{"compound": "PtTiSi", "space_group": "Pnma, No. 62", "method": "PET-OMat-S (machine-learned potential)", "heat of formation [eV/atom]": -1.00}
{"compound": "ZrBe12", "space_group": "I4/mmm, No. 139", "method": "PET-OMAD-S (machine-learned potential)", "heat of formation [eV/atom]": -0.17}
{"compound": "MoWTaAs3", "space_group": "P-6m2, No. 187", "method": "PET-OMAD-S (machine-learned potential)", "heat of formation [eV/atom]": -0.26}
{"compound": "sodium bismuth fluoride", "space_group": "R-3m, No. 166", "method": "r2SCAN+D3(BJ)", "remark": "doubtful: it includes the strain energy of another functional's geometry", "heat of formation [eV/atom]": -2.69}
{"compound": "Pd4SiGe3", "space_group": "Pm", "method": "MACE-MPA-0 (machine-learned potential)", "heat of formation [eV/atom]": -0.48}
{"compound": "tetratantalum hafnium pentacarbide", "space_group": "Immm, No. 71", "method": "DFT (r2SCAN)", "heat of formation [eV/atom]": -0.83}
{"compound": "B2 TiNi", "method": "rSCAN", "remark": "doubtful: it includes the strain energy of another functional's geometry", "heat of formation [eV/atom]": -0.34, "experiment": "formation enthalpy = -67.7 kJ/mol (B2, 298.15 K, calorimetry)"}
{"compound": "Hg2PBr", "space_group": "P3m1", "method": "MACE-MPA-0 (machine-learned potential)", "heat of formation [eV/atom]": 0.00}
{"compound": "Sr2HfZrO6", "space_group": "Pmm2", "method": "DFT (PBE)", "remark": "doubtful: it includes the strain energy of another functional's geometry", "heat of formation [eV/atom]": -3.47}
{"compound": "MgZn4Te5", "space_group": "R3m", "method": "r2SCAN+D3(BJ)", "remark": "doubtful: it includes the strain energy of another functional's geometry", "heat of formation [eV/atom]": -0.62}
{"compound": "niobium arsenide", "space_group": "Fm-3m, No. 225", "method": "SevenNet-l3i5 (machine-learned potential)", "heat of formation [eV/atom]": -0.41}
{"compound": "indium monoselenide", "space_group": "Pnnm, No. 58", "system": "P21/c before relaxation", "method": "DFT (r2SCAN)", "remark": "doubtful: it includes the strain energy of another functional's geometry", "heat of formation [eV/atom]": -0.63, "experiment": "InSe (R3m): formation enthalpy = -118 kJ/mol (at 298 K)"}
{"compound": "ZrSi3C2Ge2", "space_group": "P3m1, No. 156", "method": "rVV10", "heat of formation [eV/atom]": 0.17}
{"compound": "iridium diselenide", "space_group": "P-3m1, No. 164", "method": "MACE-MPA-0 (machine-learned potential)", "remark": "doubtful: it includes the strain energy of another functional's geometry", "heat of formation [eV/atom]": -0.26}
{"compound": "FeMoPAs", "space_group": "P3m1", "method": "DFT (PBE)", "remark": "doubtful: it includes the strain energy of another functional's geometry", "heat of formation [eV/atom]": -0.32}
{"compound": "In4PO4Cl", "space_group": "C2/m, No. 12", "method": "SevenNet-l3i5 (machine-learned potential)", "heat of formation [eV/atom]": -1.10}
{"compound": "Ni3PtGeSi", "space_group": "P3m1, No. 156", "method": "SevenNet-l3i5 (machine-learned potential)", "heat of formation [eV/atom]": -0.42}
{"compound": "K3Na3Bi2", "space_group": "P-6m2", "method": "PBE+rVV10L", "remark": "doubtful: it includes the strain energy of another functional's geometry", "heat of formation [eV/atom]": -0.33}
{"compound": "Ni2Co4Ru", "space_group": "Cm, No. 8", "method": "PET-OMat-S (machine-learned potential)", "heat of formation [eV/atom]": 0.08}
{"compound": "PZT 50/50", "space_group": "Amm2, No. 38", "method": "r2SCAN+rVV10", "remark": "doubtful: it includes the strain energy of another functional's geometry", "heat of formation [eV/atom]": -2.72}
{"compound": "SnGe2Te3", "space_group": "Cm, No. 8", "method": "DFT (PBE)", "heat of formation [eV/atom]": -0.15}
{"compound": "Ta2NaRbO6", "space_group": "P4/mmm, No. 123", "method": "LAK", "remark": "doubtful: it includes the strain energy of another functional's geometry", "heat of formation [eV/atom]": -2.96}
{"compound": "Ti2WZrN4", "space_group": "P-3m1, No. 164", "method": "PET-OMat-S (machine-learned potential)", "heat of formation [eV/atom]": -1.16}
{"compound": "Ga2Sn2Te5", "space_group": "P-3m1, No. 164", "method": "r2SCAN+SOC", "remark": "doubtful: it includes the strain energy of another functional's geometry", "heat of formation [eV/atom]": -0.19}
{"compound": "ordered Si0.5Sn0.5", "space_group": "P6_3/mmc, No. 194", "method": "revPBE", "heat of formation [eV/atom]": 0.43}
{"compound": "PtNiRu2", "space_group": "C2/m", "method": "DFT (PBE)", "remark": "doubtful: it includes the strain energy of another functional's geometry", "heat of formation [eV/atom]": 0.11}
{"compound": "Pb6SeS2Te3", "space_group": "P31m, No. 157", "method": "DFT (PBEsol)", "heat of formation [eV/atom]": -0.27}
{"compound": "Hg2SnCdSe4", "space_group": "Pmmm, No. 47", "method": "DFT (PBEsol)", "heat of formation [eV/atom]": -0.30}
{"compound": "AlNb2C MAX phase", "space_group": "P6_3/mmc, No. 194", "method": "DFT-LDA", "remark": "doubtful: it includes the strain energy of another functional's geometry", "heat of formation [eV/atom]": -0.58}
{"compound": "BAlAsSb", "space_group": "R3m, No. 160", "method": "DFT (PBE)", "heat of formation [eV/atom]": 0.03}
{"compound": "MnCrCd2F10", "space_group": "P2_1/c, No. 14", "method": "PBE+U", "heat of formation [eV/atom]": -2.73}
{"compound": "ZnHgMgS3", "space_group": "P3m1, No. 156", "method": "SevenNet-l3i5 (machine-learned potential)", "heat of formation [eV/atom]": -0.59}